DFT results

Within r²SCAN, hematite (Fe2O3) (remark: doubtful: the run may have ended in a false, metastable or unconverged electronic or spin state) is found to have a volume of 10.1 Å³/atom. Experiment gives it a volume of 10.06 Å³/atom (diffraction). Within GGA-PBE, ordered In0.5Ga0.5P0.25As0.75 (space group R3m) is found to have a volume of 25.9 Å³/atom. CaCu5-type Pt5Sr was studied in GGA-PBEsol, where its volume equals 18.3 Å³/atom. Measurements on it find a volume of 18.35 Å³/atom (diffraction). Within GGA-PBE, Li2RhScO4 (space group P-3m1) is found to have a volume of 12.4 Å³/atom. Within MACE-MPA-0 (machine-learned potential), Sc2YLaO6 (space group I-42m) (ε_biax = +1% in the (110) plane) is found to have a volume of 13.2 Å³/atom. CuAu-ordered In0.5Ga0.5Sb was studied in rev-vdW-DF2, where its volume equals 33.3 Å³/atom. Within SevenNet-0+D3(BJ) (machine-learned potential), SiO2 (space group I41/amd) (ε_[100] = -1.6%, uniaxial) is found to have a volume of 8.5 Å³/atom. Experiment gives unstrained SiO2 (P3221) a volume of 12.56 Å³/atom (diffraction). PtTiSi (space group Pnma) (ε_biax = -1% in the (010) plane) was studied in PET-MAD-S 1.6 (machine-learned potential), where its volume equals 14.6 Å³/atom.